First-principles data

PET-MAD-S 1.6 (machine-learned potential) predicts that NaLiTa2O4 in P-3m1 (remark: without LO-TO splitting) has a top zone-centre optical mode of 645 cm⁻¹. DFT (PBEsol) predicts that an isolated sheet of ordered MnSe0.75Te0.25 (+1.5% uniaxial strain along a shortest lattice vector) (remark: doubtful) has a vacuum work function of 4.19 eV. r2SCAN+rVV10 predicts that ordered Ta0.5Nb0.5P in Imm2, No. 44 (Imm2 order with 33% unlike pairs) has a calculated band gap of 0.00 eV. HSE06@PBE gives zincblende InP (-1% biaxial strain in the (001) plane) a calculated minimum direct band gap of 1.101 eV. Measurements on unstrained InP (zinc blende, F-43m) find a band gap of 1.34 eV (300 K). DFT (LDA) gives Mn2Ni4ZnGe in C2/m, No. 12 a calculated band gap of 0.00 eV. rigid-ion Morse (force field) predicts that ZrTi3O8 in Cmmm (-1.6% biaxial strain in the (010) plane) has an energy difference ΔE with respect to the unstrained lattice of 10.87 meV per atom and a mean in-plane stress σ∥ (positive = tensile) of -10.20 GPa. PET-MAD-S 1.6 (machine-learned potential) gives SrSc2SnO6 in R32 an atomic volume of 12.9 A^3/atom. AM05 gives Heusler Ru2HfSn in Fm-3m an atomic volume of 16.2 A^3/atom. PW91 predicts that wurtzite ZnO in P63mc (+2% uniaxial strain along [1-100]) has a lowest optical phonon frequency at Γ (imaginary shown as negative) of 94.57 cm⁻¹. GFN1-xTB (tight binding) gives TiMoSe4 in P-6m2, No. 187 (remark: doubtful: it relaxed to a cell whose proportions differ from the given one's by over 8%) a near-Fermi-level density of states (DOS, window half-width ≈ 0.2 eV) of 0.290 states/eV per atom. DFT (PBEsol) predicts that TaC in P63/mmc, No. 194 (started as NiAs type) has an atomic volume of 11.5 A^3/atom. As measured, TaC (Fm-3m) has a volume of 11.04 Å³/atom (diffraction). DFT (LDA) predicts that an isolated sheet of ordered MoSe0.5S1.5 (-0.8% biaxial strain in its plane) has a calculated band gap of 1.78 eV. PBE+D3(BJ) gives Al2NP in R3m, No. 160 an atomic volume of 14.9 A^3/atom. WC predicts that TaGa in P4/mmm, No. 123 has a near-Fermi-level density of states (DOS, window half-width ≈ 0.2 eV) of 0.432 states/eV per atom and a mean Fermi speed of 6.105 10⁵ m/s. DFT (PBEsol) gives C15 ZrNi2 (remark: without LO-TO splitting) a top zone-centre optical mode of 339 cm⁻¹. DFT (PBEsol) gives ordered Hf0.25Zr0.5Ti0.25O2 in Pmm2, No. 25 a calculated minimum direct band gap of 2.311 eV. DFT (PBE) predicts that IrNiGeSi in Pm, No. 6 has a formation energy from the elements of -0.42 eV/atom. DFT (PBE) gives V in Im-3m a near-Fermi-level density of states (DOS, window half-width ≈ 0.2 eV) of 1.788 states/eV per atom and a mean Fermi speed of 3.914 10⁵ m/s. DFT (LDA) predicts that TaNbC in P3m1, No. 156 (+4.5% biaxial strain in the (10-10) plane, other dimensions held) (remark: doubtful: the k-mesh, or the interpolation on it, may be too coarse) has a near-Fermi-level density of states (DOS, window half-width ≈ 0.2 eV) of 0.287 states/eV per atom. DFT (r2SCAN) gives NbN in I41md, No. 109 a theoretical density of 8.168 g/cm3, a nearest-neighbor distance averaged over all atoms of 2.219 Å, an a-axis length of 2.904 Å, a cell parameter along the c axis of 10.31 Å and a ⟨dNN⟩ (N site, 6-fold coordination) of 2.234 Å. Experiment gives NbN (fcc, Fm-3m) a density of 8.41 g/cm³ (from lattice parameter). DFT (PBEsol) gives Al2Cu in P-3m1 a near-Fermi-level density of states (DOS, window half-width ≈ 0.2 eV) of 0.244 states/eV per atom and a mean Fermi speed of 10.07 10⁵ m/s. DFT (LDA) gives PbSnAsF in Amm2, No. 38 a calculated band gap of 0.00 eV. DFT (PBE) gives Mn4Al13Ge4 in F-43m, No. 216 an a-axis length of 10.96 Å. PET-MAD-S 1.6 (machine-learned potential) gives In2AlP2Sb in I-4m2, No. 119 (-0.75% biaxial strain in the (001) plane) an atomic volume of 26.3 A^3/atom. DFT (PBE) predicts that YOCl in P4/nmm, No. 129 has a calculated minimum direct band gap of 5.225 eV. rVV10 gives Ge2Au2Te5 in P-3m1, No. 164 (P-3m1 order with 29% unlike pairs) a near-Fermi-level density of states (DOS, window half-width ≈ 0.4 eV) of 0.469 states/eV per atom. HSE06@PBE gives Pb2GaSbO6 in P4/mmm, No. 123 a calculated band gap of 1.72 eV. DFT (PBE) gives hexagonal La2O2S in P-3m1, No. 164 (+2.4% biaxial strain in the (10-10) plane) an atomic volume of 20.7 A^3/atom. When unstrained La2O2S (P-3m1) is measured, the volume is 19.70 Å³/atom (diffraction). DFT (PBEsol) gives MgZnO2 in P3m1 (-1.5% biaxial strain in the (0001) plane) an a-axis length of 3.218 Å, a cell parameter along the c axis of 5.214 Å, a theoretical density of 4.320 g/cm3, a nearest-neighbor distance averaged over all atoms of 1.962 Å, a minimum first-shell distance around O of 1.952 Å and a distance from oxygen to the furthest atom in its first coordination sphere of 1.980 Å. hybrid DFT (HSE06) gives ordered Ba0.5Sr0.5TiO3 in Fm-3m, No. 225 a calculated minimum direct band gap of 3.311 eV. Experimentally, Ba0.5Sr0.5TiO3 (alloy, Pm-3m) has a smallest direct gap of 3.96 eV (film, optical transmittance). DFT (LDA) gives GaSiGe2 in P2, No. 3 a theoretical density of 5.918 g/cm3, a nearest-neighbor distance averaged over all atoms of 2.555 Å, an a-axis length of 2.757 Å, a b lattice parameter of 7.074 Å, a cell parameter along the c axis of 3.753 Å and a conventional-cell β of 111.3 deg. PBEsol+D3 gives GaP in R-3m (at 12 GPa) a harmonic average of the effective mass of holes over crystal directions of 0.249 mₑ. Experiment gives GaP (F-43m) at ambient pressure a hole mass of 0.5 m_e (mean value).